Simulation summary

Compound; Space group; System; experiment; Functional; Result
Ti3Ag5; Amm2; -; -; LDA; "DOS within ~0.4 eV of EF 1.099 states/eV per atom; near-EF spin polarization 6.68 %; maximum atom-resolved spin moment 0.898 μ_B"
MgZnSe2; P-4m2; sheared by +1.5% between the [100] and [001] axes; -; AK13; computed Eg (direct) 3.421 eV
D022 NbPd3; I4/mmm; -0.5% biaxial strain in the (110) plane; -; PBEsol; "DOS within ~0.2 eV of EF 0.465 states/eV per atom; ⟨vF⟩ 4.589 10⁵ m/s; total energy per atom referenced to zero strain 0.975 meV per atom; average in-plane stress (tensile positive) -2.107 GPa"
LaIrZn; P-6m2; -; -; HSEsol; wavenumber of the lowest-lying optical phonon at the Brillouin zone centre (negative if imaginary) 66.69 1/cm
AlIn2P3; P6322; -; -; r2SCAN; "DOS within ~0.4 eV of EF 0.302 states/eV per atom; largest normal-mode wavenumber at the simulation cell's Brillouin-zone center 313.0 1/cm"
SnSi3; Pmmn; uniaxial [010] strain of -3%; -; r2SCAN; "total energy per atom referenced to zero strain 9.383 meV per atom; longitudinal stress in uniaxial tension (+) or compression (−) -4.334 GPa"
KBSiS4; I-4; -; -; PET-OMAD-S (machine-learned potential); "arithmetic mean of the Voigt and Reuss shear moduli 8.32 GPa; VRH-averaged elastic modulus E 23.43 GPa; C11 82.34 GPa; C12 28.47 GPa; C13 30.28 GPa; C33 50.83 GPa"
titanite-type CaGe2O5; C2/c; (001)-plane biaxial strain: -2%; unstrained CaGe2O5 (P1): volume 11.28 Å³/atom (diffraction); SevenNet-0 (machine-learned potential); volume per atom 12 Å3/atom